Computed values

1. La2Au4ZnCd3 (space group C222): MACE-MPA-0 (machine-learned potential) volume per atom 23.3 Å^3/atom
2. BeCu2GeTe4 (space group #121): r2SCAN+rVV10 volume per atom 25.3 Å^3/atom
3. CuAl (space group #221), +1.6% biaxial strain in the (001) plane: EAM (force field) volume per atom 11.7 Å^3/atom; vs lab value: unstrained CuAl (C2/m): volume = 14.03 Å³/atom (diffraction)
4. K2PdCl4 (space group #123): MS-B86bl volume per atom 33.1 Å^3/atom; vs lab value: volume = 28.77 Å³/atom (diffraction)
5. GaAl6P2As5 (space group R3m): r²SCAN volume per atom 22.2 Å^3/atom
6. Ra2YMoO6 (space group #225), +0.75% biaxial strain in the (001) plane: GGA-PBEsol volume per atom 15.1 Å^3/atom
7. TaMoAs2 (space group Imm2), -1% biaxial strain in the (100) plane: SCAN+rVV10 volume per atom 16.2 Å^3/atom
8. ordered W0.5Mo0.5S1.5Se0.5 (space group #156), at 1 GPa: r2SCAN+D3(BJ) volume per atom 18.2 Å^3/atom
9. Au2InSn (space group #160): HSE volume per atom 23.2 Å^3/atom
10. ordered Sn0.4Si0.2Ge0.4 (space group #8): GGA-PBEsol volume per atom 26.6 Å^3/atom
11. TaMn4Ru (space group F-43m), -1% biaxial strain in the (111) plane: BEEF-vdW volume per atom 12.3 Å^3/atom
12. MnPd5 (space group #65): GGA-PBEsol volume per atom 14.4 Å^3/atom
13. Ta2Mo (space group #63): GGA-PBEsol volume per atom 16.8 Å^3/atom
14. Sc2O2Se (space group #164): AM05 volume per atom 14.1 Å^3/atom
15. ordered Ba0.75Sr0.25O (space group #65): HSE volume per atom 20.1 Å^3/atom
16. V5Ga (space group #65): optB88-vdW volume per atom 13.5 Å^3/atom
17. Sr2MgCu (space group #99): HSE volume per atom 32.6 Å^3/atom
18. Zr2Co (space group #139): PET-OMat-S (machine-learned potential) volume per atom 18.3 Å^3/atom; vs lab value: Zr2Co (I4/mcm): volume = 18.62 Å³/atom (diffraction)
19. ScGe2TaO8 (space group I-4m2): PET-OMat-S (machine-learned potential) volume per atom 11.5 Å^3/atom
20. LaHfPd2 (space group #123): r²SCAN (remark: doubtful) volume per atom 21.2 Å^3/atom
21. IrAgCuGa (space group #216): HSEsol+SOC volume per atom 13.8 Å^3/atom
22. chalcopyrite CdGeP2 (space group I-42d), +0.5% biaxial strain in the (001) plane: GGA-PBEsol volume per atom 22.2 Å^3/atom; vs lab value: unstrained CdGeP2 (I-42d): volume = 22.15 Å³/atom (diffraction)
23. Fe2Co (space group #65): MACE-MPA-0 (machine-learned potential) volume per atom 11.7 Å^3/atom
24. YAgAl (space group #189): r²SCAN volume per atom 21.3 Å^3/atom